Computed values

compound, space group, system, method, volume [A^3/atom], experiment
HgCuSTe, R3m, -, MACE-MPA-0 (machine-learned potential), 26.1, -
Ba₂AlTaO₆, Fm-3m, -, r2SCAN, 12.7, -
TiAu₄, I4/m, -, SevenNet-l3i5 (machine-learned potential), 17.5, -
Ta₂Pb, I4/mmm, -2.4% isotropic strain within the (110) plane, LDA, 18.5, -
orthorhombic tridymite (SiO₂), C222₁, [001] axis strained uniaxially by -3%, non-SCC DFTB (tight binding), 13.4, unstrained SiO2 (C2221): volume = 15.08 Å³/atom (diffraction)
Sc₃Co₆In₂Ga, C2/m, -, r²SCAN+rVV10, 13.9, -
HgSnSe, P3m1, -, r2SCAN, 29.0, -
CuAlSe₂, Pm, at p = 0.5 GPa, PET-OMAD-S+D3(BJ) (machine-learned potential), 18.8, CuAlSe2 (I-42d) at ambient pressure: volume = 21.54 Å³/atom (diffraction)